First-principles data

NaBiTi2O6 (space group P4mm) / LDA (remark: without LO-TO splitting) / maximum zone-center phonon frequency (no LO-TO splitting): 817 cm^-1
NbTe₄W, freestanding sheet / PBE (remark: without LO-TO splitting) / maximum zone-center phonon frequency (no LO-TO splitting): 260 cm^-1
Cl₆CoTi (space group R3, no. 146) / rVV10 (remark: without LO-TO splitting) / maximum zone-center phonon frequency (no LO-TO splitting): 313 cm^-1
tungsten diselenide (WSe₂), freestanding sheet, +2% biaxial strain in its plane / PBE (remark: without LO-TO splitting) / maximum zone-center phonon frequency (no LO-TO splitting): 294 cm^-1
NbCo2Al (space group P4/mmm) / LDA (remark: without LO-TO splitting) / maximum zone-center phonon frequency (no LO-TO splitting): 356 cm^-1
InBN2 (space group P-3m1) / rVV10 (remark: without LO-TO splitting) / maximum zone-center phonon frequency (no LO-TO splitting): 1048 cm^-1
zinc silicon nitride (ZnSiN₂) (space group R3m, no. 160), on the lattice of ZnGeN2 / PBE (remark: without LO-TO splitting) / maximum zone-center phonon frequency (no LO-TO splitting): 909 cm^-1
K4Cl3Br (space group R-3m), +2% biaxial strain in the (0001) plane / PBEsol (remark: without LO-TO splitting) / maximum zone-center phonon frequency (no LO-TO splitting): 180 cm^-1
rubidium chloride (RbCl) (space group Fm3̄m, no. 225), on the lattice of RbBr / PBEsol (remark: without LO-TO splitting) / maximum zone-center phonon frequency (no LO-TO splitting): 75 cm^-1 [expt.: RbCl (Fm-3m): highest zone-centre phonon = 118 cm⁻¹ (film, far-infrared transmission)]
PbZnSSe (space group Pmm2) / PET-OMat-S (machine-learned potential) (remark: without LO-TO splitting) / maximum zone-center phonon frequency (no LO-TO splitting): 229 cm^-1
GeSi5 (space group I-4m2), at 4 GPa / AM05 (remark: without LO-TO splitting) / maximum zone-center phonon frequency (no LO-TO splitting): 526 cm^-1
Na3Bi (space group Fm-3m) / PBEsol (remark: without LO-TO splitting) / maximum zone-center phonon frequency (no LO-TO splitting): 152 cm^-1
HfSSe, sheet, +2.4% biaxial strain in its plane / MACE-MPA-0 (machine-learned potential) (remark: without LO-TO splitting) / maximum zone-center phonon frequency (no LO-TO splitting): 276 cm^-1
B2 ruthenium aluminide (space group Pm3̄m, no. 221), +1% biaxial strain in the (111) plane / PBEsol (remark: without LO-TO splitting) / maximum zone-center phonon frequency (no LO-TO splitting): 328 cm^-1
ordered In₀.₅Al₀.₅Sb (space group P3m1, no. 156), +2.4% biaxial strain in the (0001) plane, other dimensions held / SevenNet-0 (machine-learned potential) (remark: without LO-TO splitting) / maximum zone-center phonon frequency (no LO-TO splitting): 253 cm^-1
Cd₄S₃Te₅Zn₄ (space group P3m1, no. 156) / MACE-MPA-0 (machine-learned potential) (remark: without LO-TO splitting) / maximum zone-center phonon frequency (no LO-TO splitting): 279 cm^-1
fluorite-type AuIn₂ / PET-OMat-S (machine-learned potential) (remark: without LO-TO splitting) / maximum zone-center phonon frequency (no LO-TO splitting): 114 cm^-1
L12 Co₃Nb / PBE (remark: without LO-TO splitting) / maximum zone-center phonon frequency (no LO-TO splitting): 254 cm^-1
tetradymite-type Sb₂SeTe₂, +1.6% biaxial strain in the (0001) plane / PBE+D3(BJ) (remark: without LO-TO splitting) / maximum zone-center phonon frequency (no LO-TO splitting): 173 cm^-1 [expt.: unstrained Sb2SeTe2 (rhombohedral tetradymite-type, R-3m): highest zone-centre phonon = 168 cm⁻¹ (300 K, polarised micro-Raman)]
InPb (space group Pm3̄m, no. 221) / MACE-MPA-0 (machine-learned potential) (remark: without LO-TO splitting) / maximum zone-center phonon frequency (no LO-TO splitting): 74 cm^-1
CdZnO2 (space group P3m1), -3% uniaxial strain along [0001] / PBEsol (remark: without LO-TO splitting) / maximum zone-center phonon frequency (no LO-TO splitting): 546 cm^-1
Hf₂O₆PbSr (space group Pmm2, no. 25) / MACE-MPA-0 (machine-learned potential) (remark: without LO-TO splitting) / maximum zone-center phonon frequency (no LO-TO splitting): 752 cm^-1
As₂BIn (space group P4̄m2, no. 115), +3% biaxial strain in the (001) plane / PET-OMAD-S (machine-learned potential) (remark: without LO-TO splitting) / maximum zone-center phonon frequency (no LO-TO splitting): 550 cm^-1
Ge₂Ni₆Si (space group P6̄, no. 174) / PET-OMat-S (machine-learned potential) (remark: without LO-TO splitting) / maximum zone-center phonon frequency (no LO-TO splitting): 378 cm^-1
CsBiO3 (space group Pm-3m) / PBEsol (remark: without LO-TO splitting) / maximum zone-center phonon frequency (no LO-TO splitting): 391 cm^-1
tungsten digermanide (WGe₂) (space group I4/mmm, no. 139), at 1.5 GPa / r²SCAN (remark: without LO-TO splitting) / maximum zone-center phonon frequency (no LO-TO splitting): 277 cm^-1
AgBrCSr₂ (space group P4/mmm, no. 123) / PET-OMAD-S (machine-learned potential) (remark: without LO-TO splitting) / maximum zone-center phonon frequency (no LO-TO splitting): 656 cm^-1
Al₂As₅Ga₄P (space group Cm, no. 8) / PET-OMat-S (machine-learned potential) (remark: without LO-TO splitting) / maximum zone-center phonon frequency (no LO-TO splitting): 401 cm^-1
ordered CdSe₀.₇₅S₀.₂₅ (space group P4̄3m, no. 215) / PET-OMat-S (machine-learned potential) (remark: without LO-TO splitting) / maximum zone-center phonon frequency (no LO-TO splitting): 237 cm^-1
BaCaRu2O6 (space group I-42m) / MACE-MPA-0 (machine-learned potential) (remark: without LO-TO splitting) / maximum zone-center phonon frequency (no LO-TO splitting): 582 cm^-1
Cd₂Li₄PbSn (space group R3̄m, no. 166) / SevenNet-l3i5 (machine-learned potential) (remark: without LO-TO splitting) / maximum zone-center phonon frequency (no LO-TO splitting): 260 cm^-1
AgPt₂Zn (space group P4/mmm, no. 123), -2% biaxial strain in the (001) plane / MACE-MPA-0 (machine-learned potential) (remark: without LO-TO splitting) / maximum zone-center phonon frequency (no LO-TO splitting): 181 cm^-1